First-principles data

CuZn23O24 (Cmmm) by r²SCANh -> computed VBM–CBM gap 2.03 eV
LiAlSn2(BO3)4 (No. 148) by HSE06 -> computed VBM–CBM gap 4.92 eV
Tl3Al5O12 (No. 230) by r2SCAN -> computed VBM–CBM gap 1.60 eV
Cu2In2SiS6 (Cc) by HSE06 -> computed VBM–CBM gap 1.81 eV
WIr8Tl (No. 65) by r2SCAN -> computed VBM–CBM gap 0.00 eV
CaCeHfPN5 (No. 69) by HSE06 -> computed VBM–CBM gap 1.82 eV
BaPdO2 (No. 63) by r2SCAN -> computed VBM–CBM gap 1.91 eV
Sc9Pt10 (No. 87) by r2SCAN -> computed VBM–CBM gap 0.00 eV
HfRuTe (No. 216) by HSE06 -> computed VBM–CBM gap 0.83 eV
Ca2La4CoGe5 (No. 11) by r2SCAN -> computed VBM–CBM gap 0.00 eV
KAgPaAsSe2 (No. 63) by HSE06 -> computed VBM–CBM gap 1.37 eV
AlSb (No. 216) by HSE06 with spin-orbit coupling -> computed VBM–CBM gap 1.54 eV [lab value: band gap = 1.6 eV (300 K)]
NaBa7Bi3Te3 (No. 146) by HSE06 -> computed VBM–CBM gap 1.51 eV
Ba2ZrSnO6 (No. 123) by HSE06 -> computed VBM–CBM gap 3.38 eV [lab value: BaZr0.5Sn0.5O3 (alloy, Pm-3m): band gap = 4.2 eV (UV-vis diffuse reflectance at room temperature)]
KBe6I13 (R-3) by HSE06 -> computed VBM–CBM gap 3.69 eV
K2GeSi10 (Ama2) by HSE06 -> computed VBM–CBM gap 0.06 eV